TaPd2 (Immm), -0.75% uniaxial strain along [001]
functional: r2SCAN
lattice constant a: 2.874 Å
lattice constant b: 3.859 Å
lattice constant c: 8.380 Å
density: 14.07 g/cm³
mean distance to the nearest neighbour: 2.775 Å
shortest distance from Ta to its first shell of neighbours: 2.777 Å
expt.: TaPd2 (Immm): a = 2.896, b = 3.79, c = 8.397 Å (diffraction, on the paper's own axes)

LiCd2GaS4 (I-42m), +1.5% biaxial strain in the (001) plane
functional: HSE03
volume: 23.1 Å³ per atom

HfTiCN (P-6m2)
functional: PET-MAD-S 1.6 (machine-learned potential)
lowest optical phonon at the zone centre (negative if imaginary): 82.27 cm⁻¹

Cs₂RbMg₃H₉ (R-3m), -3% uniaxial strain along [11-20]
functional: HSE06
calculated band gap: 3.85 eV

NiSnF₆ (R-3), -2% uniaxial strain along [0001]
functional: DD-r²SCANH
calculated band gap: 8.53 eV

FrFeF₆ (R-3)
functional: HISS
elastic constant C44: 2.94 GPa
largest spin moment on one atom: 2.671 μB
Poisson's ratio (Hill average): 0.197
longitudinal speed of sound in a polycrystal: 1.703 km/s
transverse speed of sound in a polycrystal: 1.046 km/s
elastic Debye temperature: 129.1 K

zinc-blende AlP (F-43m), -1% biaxial strain in the (110) plane
functional: WC
energy relative to the unstrained cell: 2.252 meV/atom
mean in-plane stress, positive in tension: -1.767 GPa

Au₃TaSe₄ (P-43m)
functional: TASK
mean electron mass: 0.21 electron masses

LaRuSi₃ (I4mm)
functional: r2SCAN
lowest optical phonon at the zone centre (negative if imaginary): 135.4 cm⁻¹

Ba₃Sc₂Cu₂O₅S₂ (I4/mmm), -1.5% uniaxial strain along [001]
functional: r²SCAN+D3(BJ)-ATM
calculated band gap: 1.98 eV
expt.: unstrained Ba3Sc2Cu2O5S2 (I4/mmm): band gap 3.27 eV (powder, diffuse reflectance)

Ca₆Te₂S₃Se (C2)
functional: LDA
volume: 24.9 Å³ per atom

phenacite-type germanium nitride
functional: CAM-B3LYP
calculated band gap: 6.97 eV

tungsten monosulfide (WS) (I4₁md), on the lattice of NbS
functional: PBEsol
density of states within about 0.2 eV of the Fermi level: 0.760 states/eV per atom
mean Fermi velocity: 4.149 10⁵ m/s
Drude plasma energy (mean over directions): 5.354 eV
Drude plasma energy (in the basal plane): 5.984 eV
Drude plasma energy (along c): 3.794 eV
resistivity times mean free path, ρλ (mean over directions): 8.232 10⁻¹⁶ Ω m²

YLaAl₄ (F-43m)
functional: HSE06
density of states within about 0.2 eV of the Fermi level: 0.590 states/eV per atom

ZrCuGaAl (Pmmm)
functional: HSE06
remark: without LO-TO splitting
top optical phonon: 331 cm⁻¹

In₃GaAl₂N₆ (P3m1), +2.4% biaxial strain in the (0001) plane
functional: r²SCAN+D3(BJ)-ATM
volume: 13.4 Å³ per atom

Al₄AsSbBi₂ (P2/m), at 0.5 GPa
functional: r2SCAN
volume: 23.2 Å³ per atom

ordered PbSe₀.₅Te₀.₅ (R-3m), -3% biaxial strain in the (0001) plane
functional: TPSS
remark: doubtful: the gap is so narrow that the bands may be crossed or inverted
calculated band gap: 0.12 eV
expt.: unstrained PbSe0.5Te0.5 (alloy, Fm-3m): band gap 0.3 eV (300 K, optical gap)

ScPt₂Ag (I4/mmm), on the lattice of ScPt2Zn
functional: PBEsol
density of states within about 0.2 eV of the Fermi level: 0.312 states/eV per atom
mean Fermi velocity: 6.333 10⁵ m/s
Drude plasma energy (mean over directions): 4.907 eV
Drude plasma energy (in the basal plane): 4.590 eV
Drude plasma energy (along c): 5.487 eV
resistivity times mean free path, ρλ (mean over directions): 14.59 10⁻¹⁶ Ω m²

InBiS2 (R-3m)
functional: WC
calculated band gap: 0.00 eV

MgCuN (P4₂/mmc)
functional: MACE-MPA-0 (machine-learned potential)
lowest optical phonon at the zone centre (negative if imaginary): 60.26 cm⁻¹

Ti2NbMoN4 (P-6m2)
functional: HSE12+SOC
density of states within about 0.2 eV of the Fermi level: 0.298 states/eV per atom

theta-MnN (I4/mmm), +3% uniaxial strain along [110]
functional: r2SCAN
mean transverse strain: -0.803 %

PtNiCu₂ (I4/mmm)
functional: vdW-DF2
lowest optical phonon at the zone centre (negative if imaginary): 107.6 cm⁻¹